- Al5N3As2 (R3m): LDA density of states within about 0.2 eV of the Fermi level 0.165 states/eV per atom
- Pt5S (C2/m): PBEsol volume 15 Å³/atom
- Ni6FeCo2 (#12): HSE06 net magnetic moment 1.3 μB/atom
- Al2Mn3PdZr2 (#156): MACE-MPA-0 (machine-learned potential) (remark: without LO-TO splitting) highest zone-center phonon frequency 322 cm-1
- Sn3RuY3Ge2 (#189), -1.5% uniaxial strain along [1-100]: PET-OMat-S (machine-learned potential) volume 23 Å³/atom
- PdZn6Co (#123), at 10 GPa: r2SCAN lattice constant a 3.680 Å, lattice constant c 7.319 Å, density 9.341 g/cm³, mean distance to the nearest neighbour 2.551 Å, shortest distance from Zn to its first shell of neighbours 2.534 Å, longest distance from Zn to its first shell of neighbours 2.657 Å
- Zn2Ni4TiGe (#123), P4/mmm order with 67% unlike pairs: PBEsol density of states within about 0.4 eV of the Fermi level 0.618 states/eV per atom, energy relative to the P4/mmm order with 100% unlike pairs -39.47 meV/atom
- Zr3VSe8 (R-3m): rVV10 bulk modulus 34 GPa
- kyanite (Al2SiO5), +3% uniaxial strain along [010], other dimensions held: rigid-ion Morse (force field) energy relative to the unstrained cell 9.287 meV/atom, uniaxial stress, positive in tension 10.63 GPa
- RhSc (#123): BLYP volume 18 Å³/atom; vs experiment: RhSc (Pm-3m): volume = 16.45 Å³/atom (diffraction)
- CdPd3 (#221): HSE06 (remark: doubtful) mean Fermi velocity 6.039 10⁵ m/s
- Mo3Nb2Ta (#10): r2SCAN density of states within about 0.2 eV of the Fermi level 0.645 states/eV per atom
- SiGeO4 (#65): SCAN formation energy -2.4 eV/atom
- Sr6SSe3Te2 (#12): PBEsol volume 31 Å³/atom
- NaCl-type indium(II) telluride: MACE-MPA-0 (machine-learned potential) longitudinal speed of sound in a polycrystal 2.942 km/s, transverse speed of sound in a polycrystal 1.524 km/s, elastic Debye temperature 161.3 K; vs experiment: InTe (I4/mcm): Debye temperature = 169 K (single crystal, calorimetric, T^3 term of the specific heat)
- SnGe3S4 (Pmmm), at 1 GPa: PBEsol volume 20 Å³/atom
- ZrB12 (zirconium dodecaboride) (#225), +2.4% biaxial strain in the (111) plane, other dimensions held: CHGNet 0.3.0 (machine-learned potential) lowest optical phonon at the zone centre (negative if imaginary) -133.2 cm⁻¹
- chalcopyrite CuGaS2 (I-42d): SCAN calculated band gap 1.1 eV; vs experiment: band gap = 2.43 eV (chalcopyrite)
- Ga4AlSb3As2 (#160): r2SCAN formation energy -0.3 eV/atom
- Ni6Al5Ga (Cmmm): PBEsol lowest optical phonon at the zone centre (negative if imaginary) 78.98 cm⁻¹
- SiC (P3m1), +2% biaxial strain in the (11-20) plane, other dimensions held: MGGAC calculated smallest direct gap 3.548 eV; vs experiment: unstrained SiC (3C, F-43m): smallest direct gap = 6.0 eV (298 K)
- MoRu5 (Cmmm): PBEsol volume 14 Å³/atom
- AuAlSe2 (R-3m): HSE06 (remark: doubtful) hole mass (harmonic mean over directions) 0.479 m_e
- tetragonal AGS: HSE06 volume 22 Å³/atom; vs experiment: volume = 21.30 Å³/atom (diffraction)
- cubic germanium(II) telluride, at 2 GPa: LDA density of states within about 0.2 eV of the Fermi level 0.045 states/eV per atom, shear modulus (Hill average) 51.05 GPa, Young's modulus (Hill average) 122.6 GPa, elastic constant C11 209.4 GPa, elastic constant C12 -2.17 GPa, elastic constant C44 29.85 GPa; vs experiment: GeTe (R3m) at ambient pressure: shear modulus = 23.4 GPa (ultrasonic pulse-echo time of flight), Young's modulus = 50.9 GPa (resonant ultrasound spectroscopy at room temperature)
- CdMn3TeO8 (#43): r2SCAN calculated gap between filled and empty bands at the mesh's k-points, which can be wider than the band gap (0 if under 0.1 eV) 0.00 eV
- WCl3 (tungsten trichloride) (#221): WC (remark: doubtful: a missing or small moment may come from starting with too little spin, or none) density of states within about 0.2 eV of the Fermi level 0.980 states/eV per atom, mean Fermi velocity 4.514 10⁵ m/s
- Cs4HfO4 (C2/m): r2SCAN mean distance from the Hf site to its 4 nearest neighbours 2.013 Å
- CoCN2 (cobalt cyanamide) (#194): mBEEF density of states within about 0.2 eV of the Fermi level 0.344 states/eV per atom
- Nb (columbium) (#227): HSE06 calculated band gap 0.0 eV; vs experiment: Nb (Im-3m): band gap = 0 eV (a metal, no gap)
- Ni9PtPd2 (#123): EAM (force field) elastic constant C44 96.66 GPa, Poisson's ratio (Hill average) 0.335, longitudinal speed of sound in a polycrystal 4.931 km/s, transverse speed of sound in a polycrystal 2.455 km/s, elastic Debye temperature 360.2 K
- Sn4SiGe3 (#160): LDA volume 28 Å³/atom